Simulation summary

hcp Zn(0001) surface, d_slab = 12.0 Å by PBE => theoretical energy band gap 0.00 eV; vs observed: bulk Zn (P63/mmc): band gap 0 eV (a metal, no gap)
In2AlPAs2(010) surface (Cm), d_slab = 6.3 Å by HSE06@PBE => theoretical energy band gap 1.21 eV
ScGe (Cmcm) by PBEsol => theoretical energy band gap 0.00 eV
SnGeO4(010) surface (Cmmm), d_slab = 6.6 Å by BLYP => theoretical energy band gap 1.27 eV